Relaxed structures from a DFT study of 2H-WSe2 (P63/mmc) with Cl on 2.08% of the Se sites (6.7×10²⁰ cm⁻³); bulk layered crystal, periodic array of neutral dopants, at the undoped r2SCAN+rVV10 lattice

They can include metastable forms, forms that only their symmetry keeps from distorting, and reference structures, such as a clean host or a free molecule. Many lattices were held, and may come from another functional.

A doped cell (1 Cl, 47 Se and 24 W atoms), relaxed in r2SCAN+rVV10 on the undoped crystal's lattice:
72
Lattice="-9.9001 -5.7158 0 -9.9001 5.7158 0 0 0 -13.1509" pbc="T T T"
Se -8.25 -4.763 -11.531
Se -13.2 -1.905 -11.53
Se -9.9 -1.905 -11.53
Se -6.6 -1.905 -11.53
Se -3.301 -1.906 -11.533
Se -14.85 0.953 -11.53
Se -11.55 0.953 -11.531
Se -8.25 0.953 -11.53
Se -4.95 0.953 -11.531
Se -1.65 0.954 -11.533
Se -9.899 3.81 -11.533
Se -6.6 3.811 -11.53
W -9.901 -3.812 -9.861
W -6.6 -3.81 -9.86
W -14.85 -0.953 -9.86
W -11.55 -0.953 -9.86
W -8.25 -0.953 -9.86
W -4.949 -0.952 -9.861
W -1.65 -0.953 -9.865
W -13.199 1.906 -9.861
W -9.901 1.906 -9.861
W -6.6 1.905 -9.86
W -3.299 1.904 -9.861
W -8.251 4.763 -9.861
Se -8.251 -4.763 -8.191
Se -13.2 -1.906 -8.191
Se -9.9 -1.906 -8.191
Se -6.599 -1.905 -8.191
Se -3.297 -1.904 -8.191
Se -1.65 0.95 -8.191
Se -14.85 0.953 -8.191
Se -11.55 0.953 -8.191
Se -8.251 0.953 -8.191
Se -4.95 0.952 -8.191
Se -9.903 3.812 -8.191
Se -6.601 3.811 -8.191
Se -9.906 -3.815 -4.967
Se -6.611 -3.817 -4.956
Se -14.85 -0.953 -4.961
Se -8.25 -0.953 -4.961
Se -4.943 -0.956 -4.967
Se -11.55 -0.94 -4.956
Se -13.2 1.913 -4.967
Se -9.9 1.913 -4.967
Se -6.589 1.899 -4.956
Se -3.294 1.901 -4.967
Se -8.257 4.76 -4.967
Cl -1.65 -0.953 -4.87
W -8.273 -4.776 -3.288
W -11.55 -4.741 -3.275
W -13.199 -1.913 -3.294
W -9.902 -1.913 -3.294
W -6.593 -1.903 -3.294
W -3.319 -1.916 -3.275
W -4.927 0.939 -3.288
W -14.844 0.958 -3.294
W -11.55 0.979 -3.288
W -8.256 0.958 -3.294
W -9.881 3.799 -3.275
W -6.607 3.813 -3.294
Se -13.192 -3.807 -1.609
Se -9.909 -3.807 -1.609
Se -6.606 -3.814 -1.627
Se -14.85 -0.953 -1.625
Se -8.25 -0.953 -1.625
Se -4.949 -0.962 -1.609
Se -1.65 -0.953 -1.623
Se -11.55 -0.945 -1.627
Se -13.208 1.911 -1.609
Se -9.892 1.911 -1.609
Se -6.594 1.902 -1.627
Se -8.251 4.754 -1.609
